DFT results

## body-centered cubic Nb
r2SCAN meta-GGA results
atomic volume: 18.0 Å³/atom
expt.: volume 18.56 Å³/atom (diffraction)

## Bi$_2$YLi$_2$K (space group P-3m1, #164)
r2SCAN meta-GGA results
theoretical density: 5.36 g/cm3
decomposition energy (negative if stable): -9 meV/atom
cohesive energy per atom: 2.91 eV/atom

## Hf$_3$Te$_2$ (space group I4/mmm, #139)
r2SCAN+rVV10 results
B$_0$: 56 GPa

## NaBO$_2$ (space group R-3m, #166)
r2SCAN meta-GGA results
E$_{form}$: -2.27 eV/atom
expt.: NaBO2 (R-3c): formation enthalpy -977 kJ/mol, or -2.531 eV/atom (298 K)

## AuKSe$_2$ (space group P4/mbm, #127)
r2SCAN meta-GGA results
shear modulus of elasticity: 12 GPa
Young's modulus E: 31 GPa

## HfZnAg$_2$Te$_4$ (space group P-42m, #111)
r2SCAN meta-GGA results
E$_{form}$: -0.53 eV/atom

## Al$_2$GdLi (space group Fm-3m, #225)
r2SCAN meta-GGA results
B$_0$: 49 GPa

## Sn$_4$Pd$_5$Mn$_4$ (space group P-4m2, #115)
r2SCAN meta-GGA results
E$_{form}$: -0.38 eV/atom

## VMgCl$_4$ (space group P2/m, #10)
r2SCAN+U results
atomic volume: 23.8 Å³/atom

## V$_2$B$_3$ (space group Cmcm, #63)
GGA-PBE results
shear modulus of elasticity: 239.6 GPa
Young's modulus E: 560 GPa

## BiCs$_3$F$_6$ (space group Pm-3n, #223)
r2SCAN meta-GGA results
atomic volume: 30.0 Å³/atom

## CrCsTe$_2$ (space group P6$_3$/mmc, #194)
r2SCAN meta-GGA results
largest atom-resolved magnetic moment: 3.30 μ_B
magnetisation μ$_{0M}$: 0.00 T
ferromagnetic stabilization energy relative to the lowest competing magnetic order: -1 meV per magnetic atom